{"compound": "monoclinic Sm2O3", "system": "geometry: r2SCAN", "method": "DD-r2SCANH", "remark": "4f levels left out", "theoretical direct band gap [eV]": 6.36, "measured": "Sm2O3 (B-form, C2/m): optical gap = 5.04 eV (film, 298 K, UV absorption edge)"}
{"compound": "tetragonal Ag2KSbS4", "space_group": "I-42m", "system": "at the r2SCAN+rVV10 geometry", "method": "HISS", "theoretical direct band gap [eV]": 2.48}
{"compound": "tetragonal Pb2RbBr5", "space_group": "I4/mcm", "system": "at the r2SCAN+rVV10 geometry", "method": "CAM-B3LYP", "theoretical direct band gap [eV]": 6.60, "measured": "optical gap = 3.51 eV (tetragonal layered, powder, optical absorption spectroscopy)"}
{"compound": "monoclinic Pb2KCl5", "space_group": "P21/c", "method": "BLYP", "theoretical direct band gap [eV]": 3.49, "measured": "band gap = 4.79 eV (monoclinic)"}
{"compound": "CaSnO3", "space_group": "Pnma", "method": "r2SCAN0", "theoretical direct band gap [eV]": 5.71}
{"compound": "tetragonal CuBaSeF", "space_group": "P4/nmm", "method": "rev-vdW-DF2", "theoretical direct band gap [eV]": 1.45, "measured": "band gap = 3.0 eV (P4/nmm, 298 K, bulk, undoped)"}
{"compound": "rock salt LiCl", "method": "B3LYP", "theoretical direct band gap [eV]": 7.98, "measured": "band gap = 9.5 eV (rock-salt, approximate)"}
{"compound": "orthorhombic HgBa2S5", "space_group": "Pnma", "method": "r2SCAN, corrected for spin-orbit coupling", "theoretical direct band gap [eV]": 1.93}
{"compound": "orthorhombic Sn3HgCs2S8", "space_group": "P212121", "system": "at the r2SCAN+rVV10 geometry", "method": "HISS", "theoretical direct band gap [eV]": 3.04, "measured": "band gap = 2.72 eV (orthorhombic)"}
{"compound": "CrP4", "space_group": "C2/c", "method": "MS2", "theoretical direct band gap [eV]": 0.58}
{"compound": "monoclinic Tl2Te", "space_group": "C2/c", "method": "r2SCAN0", "theoretical direct band gap [eV]": 1.75}
{"compound": "thorianite (ThO2)", "method": "MS2", "theoretical direct band gap [eV]": 4.76, "measured": "band gap = 5.75 eV"}
{"compound": "orthorhombic ZnGeN2", "space_group": "Pna21", "system": "geometry: r2SCAN", "method": "PBE0", "theoretical direct band gap [eV]": 3.95, "measured": "band gap = 3.4 eV (photoluminescence)"}
{"compound": "trippkeite (CuAs2O4)", "method": "r2SCAN0", "theoretical direct band gap [eV]": 5.18}
{"compound": "1T-TiS2", "space_group": "P-3m1", "method": "r2SCANh", "theoretical direct band gap [eV]": 1.13}
{"compound": "rock salt VN", "method": "HSEsol", "theoretical direct band gap [eV]": 1.18}
{"compound": "cubic SrN2O6", "space_group": "Pa-3", "method": "HSE06+D3", "theoretical direct band gap [eV]": 5.98}
{"compound": "Na2Ta4O11", "space_group": "R-3c", "system": "on the r2SCAN structure", "method": "DD-RSH-CAM with spin-orbit coupling", "theoretical direct band gap [eV]": 6.28, "measured": "smallest direct gap = 4.5 eV (powder, UV-vis diffuse reflectance)"}
{"compound": "Ba2ZnV2O8", "space_group": "P21/c", "method": "B3LYP", "theoretical direct band gap [eV]": 5.42}
{"compound": "Bi2CdS4", "space_group": "C2/m", "system": "on the r2SCAN+rVV10 structure", "method": "LC-ωPBE", "theoretical direct band gap [eV]": 6.40}
{"compound": "scheelite ZrGeO4", "method": "r2SCAN0", "theoretical direct band gap [eV]": 7.27}
{"compound": "Sr2SnSe5", "space_group": "P21212", "method": "HSE06, corrected for spin-orbit coupling", "theoretical direct band gap [eV]": 1.89}
{"compound": "cubic perovskite ZrCaO3", "method": "r2SCAN0", "theoretical direct band gap [eV]": 6.52}
{"compound": "Hg3Se2Br2", "space_group": "C2/m", "method": "r2SCANh", "theoretical direct band gap [eV]": 2.56, "measured": "band gap = 2.22 eV (direct)"}